{"formula": "triclinic Rb4LiSn8TeBr3Cl16", "sg": "P1, triclinic", "xc": "HSEsol", "static dielectric constant ε0": 27}
{"formula": "cubic gadolinium tungstate", "sg": "Ia-3d, cubic", "xc": "r2SCAN, with HSE06's ε∞", "static dielectric constant ε0": 8}
{"formula": "monoclinic Cu2ZnSiTe2S2", "sg": "C2, monoclinic", "xc": "r2SCANh", "static dielectric constant ε0": 10}
{"formula": "tetragonal zinc tantalate", "sg": "P42212, tetragonal", "xc": "r2SCANh", "static dielectric constant ε0": 67, "lab value": "ZnTa2O6 (Pbcn): static permittivity = 38 (ceramic, microwave frequency)"}
{"formula": "monoclinic Fe4B6O13", "sg": "Cc, monoclinic", "xc": "r2SCAN+U, with HSE06's ε∞", "static dielectric constant ε0": 7}
{"formula": "monoclinic LaO(O2)", "sg": "C2/m, monoclinic", "xc": "r2SCAN+rVV10", "static dielectric constant ε0": 21}
{"formula": "monoclinic vanadium dioxyfluoride", "sg": "Cc, monoclinic", "xc": "r2SCAN", "static dielectric constant ε0": 24}
{"formula": "B4 magnesium oxide", "xc": "r2SCAN", "static dielectric constant ε0": 6, "lab value": "MgO (Fm-3m): static permittivity = 9.65"}
{"formula": "rhombohedral LaAgO2", "sg": "R-3m, rhombohedral", "xc": "r2SCANh", "static dielectric constant ε0": 11}
{"formula": "orthorhombic magnesium silicon nitride", "sg": "Pmc21, orthorhombic", "xc": "r2SCAN", "static dielectric constant ε0": 8, "lab value": "MgSiN2 (Pna21): static permittivity = 9.5 (powder)"}
{"formula": "orthorhombic calcium bismuth titanate", "xc": "HSE06", "static dielectric constant ε0": 68, "lab value": "static permittivity = 139 (bismuth layer-structured, m=4, ceramic, 298 K)"}
{"formula": "triclinic Na3BiSb2Se6", "sg": "P-1, triclinic", "xc": "r2SCAN", "static dielectric constant ε0": 35}